1. ordered Sn0.625Ge0.375 (Cm, monoclinic): r2SCAN a-axis lattice constant 16.30 Å, unit-cell edge length b 4.403 Å, unit cell dimension c 7.630 Å, mass per unit volume 5.543 g/cm³, nearest-neighbor distance averaged over all atoms 2.635 Å, β angle of the conventional unit cell 117.4 deg
2. β-Ga2O3 (C2/m), -1.5% biaxial strain in the (010) plane: PBEsol a-axis lattice constant 12.10 Å, unit-cell edge length b 3.079 Å, unit cell dimension c 5.727 Å, mass per unit volume 6.008 g/cm³, nearest-neighbor distance averaged over all atoms 1.854 Å, d_min(Ga–first shell) 1.825 Å [experiment: Ga2O3 (beta (monoclinic), C2/m): a = 12.214, b = 3.037, c = 5.798 Å (on the paper's own axes); unstrained Ga2O3 (β, C2/m): density = 5.94 g/cm³]
3. rhenium ditelluride (R3m, rhombohedral), P = 1.5 GPa: rev-vdW-DF2 a-axis lattice constant 3.681 Å, unit cell dimension c 19.22 Å, mass per unit volume 9.752 g/cm³, nearest-neighbor distance averaged over all atoms 2.694 Å, d_min(Re–first shell) 2.694 Å, longest Re–neighbour distance in the first coordination sphere 2.695 Å [experiment: ReTe2 (orthorhombic, Pbca) at ambient pressure: density = 9.712 g/cm³ (calculated from lattice constants)]
4. ordered Ga0.75Al0.25As0.25P0.5Sb0.25 (Pmm2, orthorhombic): PBEsol a-axis lattice constant 4.003 Å, unit-cell edge length b 8.017 Å, unit cell dimension c 5.663 Å, mass per unit volume 4.521 g/cm³, nearest-neighbor distance averaged over all atoms 2.422 Å
5. CrCoAs (P4/nmm, tetragonal), biaxially strained by +4.5% in the (001) plane: LDA a-axis lattice constant 3.671 Å, unit cell dimension c 5.673 Å, mass per unit volume 8.072 g/cm³, nearest-neighbor distance averaged over all atoms 2.349 Å, d_min(As–first shell) 2.348 Å, longest As–neighbour distance in the first coordination sphere 2.626 Å
6. Li2SnWO6 (P4/m): PBEsol a-axis lattice constant 5.375 Å, unit cell dimension c 3.889 Å, mass per unit volume 6.094 g/cm³, nearest-neighbor distance averaged over all atoms 2.002 Å
7. In7P3Sb4 (Imm2), +1% uniaxial strain along [100]: PBE a-axis lattice constant 4.536 Å, unit-cell edge length b 4.489 Å, unit cell dimension c 44.09 Å, mass per unit volume 5.119 g/cm³, nearest-neighbor distance averaged over all atoms 2.726 Å, d_min(In–first shell) 2.639 Å
8. ZrPtS4 (P2/m, monoclinic): PBE+D3(BJ) a-axis lattice constant 5.626 Å, unit-cell edge length b 3.608 Å, unit cell dimension c 5.825 Å, mass per unit volume 5.829 g/cm³, nearest-neighbor distance averaged over all atoms 2.449 Å, β angle of the conventional unit cell 92.93 deg
9. Sm9Mo4Fe (P6_3/mmc, hexagonal): PBE a-axis lattice constant 9.577 Å, unit cell dimension c 8.917 Å
10. Li4InVO6 (Cm, monoclinic), biaxially strained by -0.5% in the (001) plane: PBEsol a-axis lattice constant 5.565 Å, unit-cell edge length b 9.885 Å, unit cell dimension c 4.995 Å, mass per unit volume 3.499 g/cm³, nearest-neighbor distance averaged over all atoms 1.805 Å, d_min(O–first shell) 1.696 Å
11. TiRuIrAl (P4mm, tetragonal), P = 6 GPa: PBEsol a-axis lattice constant 3.015 Å, unit cell dimension c 5.944 Å, mass per unit volume 11.32 g/cm³, nearest-neighbor distance averaged over all atoms 2.580 Å, d_min(Ir–first shell) 2.604 Å, longest Ir–neighbour distance in the first coordination sphere 3.015 Å
12. CuAu-ordered GaP0.5As0.5: PBEsol a-axis lattice constant 3.923 Å, unit cell dimension c 5.550 Å, mass per unit volume 4.769 g/cm³, nearest-neighbor distance averaged over all atoms 2.389 Å
13. sinoite (disilicon dinitride oxide), biaxially strained by +1.2% in the (010) plane: PBEsol a-axis lattice constant 9.038 Å, unit-cell edge length b 5.488 Å, unit cell dimension c 4.926 Å, mass per unit volume 2.723 g/cm³, nearest-neighbor distance averaged over all atoms 1.678 Å, d_min(Si–first shell) 1.640 Å [experiment: Si2N2O (Cmc21): a = 8.891, b = 5.478, c = 4.83 Å (diffraction, on the paper's own axes); unstrained Si2N2O (sinoite, Cmc21): density = 2.84 g/cm³ (calculated from X-ray cell)]
14. ordered Cd0.5Hg0.5Se (P-4m2, tetragonal), biaxially strained by -1% in the (001) plane: PBE a-axis lattice constant 4.369 Å, unit cell dimension c 6.304 Å, mass per unit volume 6.500 g/cm³, nearest-neighbor distance averaged over all atoms 2.687 Å, d_min(Se–first shell) 2.681 Å, longest Se–neighbour distance in the first coordination sphere 2.706 Å
15. TaNbC (P3m1): PBEsol a-axis lattice constant 3.102 Å, unit cell dimension c 4.934 Å, mass per unit volume 11.55 g/cm³, nearest-neighbor distance averaged over all atoms 2.179 Å, d_min(C–first shell) 2.177 Å, longest C–neighbour distance in the first coordination sphere 2.181 Å
16. Na6MnSi3P (P6_3mc, hexagonal): PBE a-axis lattice constant 9.382 Å, unit cell dimension c 7.048 Å